Compound, Symmetry, Method, V/N [Å³/atom], measured
dicopper sulfide (Cu2S), P42_12, r²SCAN+D4, 16.3, Cu2S (P43212): volume 15.02 Å³/atom (diffraction)
Ba2SrOI4, P-1, r²SCAN, 38.9, -
Na2TiBr6, R-3, r²SCAN+rVV10, 28.2, -
KPaO3, Pnma, r²SCAN+rVV10, 16.2, -
Hf2SnN MAX phase, P63/mmc, r²SCAN+rVV10, 16.4, -
Al(SeH)Se, Pm, r²SCAN+D4, 22.2, -
NaSrSbF6, P3, r²SCAN, 13.9, -
TiTaH4, P3m1, r²SCAN, 7.5, -
ZrOTe, P4/nmm, r²SCAN, 20.7, -
Ca4Bi2Te3Br2, P-3m1, optB86b-vdW, 33.5, -
Ba4Ta2WO12, R-3m, r²SCAN, 14.4, -
Na2(BF4)(BH4), P1, r²SCAN, 10.5, -
Pb2BrClF2, P4/nmm, r²SCAN+rVV10, 21.0, -
Tl2Cu2HfTe4, P4_2/mcm, r²SCAN+rVV10, 29.1, -
Nd4CN3, Pm-3m, r²SCAN+rVV10, 17.4, -
LaRhSi3, I4mm, r²SCAN, 18.0, -